Simulation summary

delafossite cuprous ferrite / r2SCAN+U, Reuss's bound at 300 K / Reuss bulk modulus at 300 K by r2SCAN+U 144.4 GPa; vs expt.: bulk modulus = 148 GPa (powder, high-pressure X-ray diffraction)